Computed values

- rock-salt ZrN (Fm-3m), +3.6% biaxial strain in the (001) plane: PET-OMAD-S (machine-learned potential) volume 12.5 Å³ per atom [expt.: unstrained ZrN (Fm-3m): volume 11.99 Å³/atom (diffraction)]
- wurtzite AlAs (P63mc): DFT-PBEsol volume 22.9 Å³ per atom [expt.: AlAs (F-43m): volume 22.67 Å³/atom (diffraction)]
- Au1 Li3 (Fm-3m, cubic), +1.5% [001] uniaxial strain: PET-OMAD-S (machine-learned potential) volume 15.0 Å³ per atom [expt.: unstrained Au1 Li3 (Fm-3m): volume 15.64 Å³/atom (diffraction)]
- AlTiCN (P3m1): optB86b-vdW volume 11.1 Å³ per atom
- C1 Y2 (R-3m, rhombohedral), under an applied pressure of 3 GPa: DFT-PBEsol volume 21.3 Å³ per atom [expt.: C1 Y2 (R-3m) at ambient pressure: volume 22.71 Å³/atom (diffraction)]
- chalcopyrite ZnSnP2: PET-OMAD-S (machine-learned potential) volume 22.3 Å³ per atom
- Al1 Cu1 (P4/mmm, tetragonal): PET-OMAD-S (machine-learned potential) volume 13.0 Å³ per atom [expt.: Al1 Cu1 (C2/m): volume 14.03 Å³/atom (diffraction)]
- zinc-blende HfC: vdW-DF-cx volume 15.7 Å³ per atom
- fluorite CdF2 (Fm-3m, cubic), biaxially strained by +0.8% in the (001) plane: DFT-PBEsol volume 13.2 Å³ per atom [expt.: unstrained CdF2 (Fm-3m): volume 13.03 Å³/atom (diffraction)]
- perovskite KMgF3 (Pm-3m), +2.4% biaxial strain in the (001) plane: PET-OMAD-S (machine-learned potential) volume 13.2 Å³ per atom [expt.: unstrained KMgF3 (Pm-3m): volume 12.67 Å³/atom (diffraction)]
- Al1 B3 P4 (P3m1, trigonal): DFT (LDA) volume 13.2 Å³ per atom
- H1 N1 Sr2 (R-3m, rhombohedral), +1.2% [11-20] uniaxial strain: PBE+D4 volume 19.6 Å³ per atom
- Li1 Na1 O1 (F-43m, cubic): DFT-PBE volume 11.8 Å³ per atom
- Ag1 C1 N1 O1 (R3m, rhombohedral): DFT (LDA) volume 13.2 Å³ per atom
- Al1 Ga2 P2 Sb1 (I-4m2, tetragonal): DFT-PBEsol volume 22.8 Å³ per atom
- half-Heusler LiZnN, biaxially strained by -1.5% in the (111) plane: DFT (LDA) volume 9.0 Å³ per atom [expt.: unstrained LiZnN (F-43m): volume 9.67 Å³/atom (diffraction)]
- zinc-blende GaSb (F-43m, cubic): DFT (LDA) volume 27.8 Å³ per atom
- Al2 Cu1 Rh1 (Fm-3m, cubic): DFT-PBEsol volume 13.1 Å³ per atom
- PbS (P42/mmc): PET-MAD-S 1.6 (machine-learned potential) volume 32.6 Å³ per atom [expt.: PbS (Fm-3m): volume 26.15 Å³/atom (diffraction)]
- Al1 Ga1 P1 Sb1 (Pmm2, orthorhombic), -1.2% [010] uniaxial strain: DFT-PBEsol volume 24.1 Å³ per atom
- C2 Si1 Ti1 (R3m, rhombohedral), biaxially strained by +2% in the (0001) plane: PET-MAD-S 1.6+D3(BJ) (machine-learned potential) volume 11.9 Å³ per atom
- Ag1 Al1 (P63/mmc, hexagonal): DFT (LDA) volume 15.8 Å³ per atom [expt.: Ag1 Al1 (R-3m): volume 17.18 Å³/atom (diffraction)]
- 6H-SiC, +3% [0001] uniaxial strain: PET-OMat-S (machine-learned potential) volume 10.8 Å³ per atom [expt.: unstrained SiC (6-layer polytype, P63mc): volume 10.36 Å³/atom (diffraction)]
- rock-salt KF: DFT-r2SCAN volume 18.8 Å³ per atom [expt.: volume 19.11 Å³/atom (diffraction)]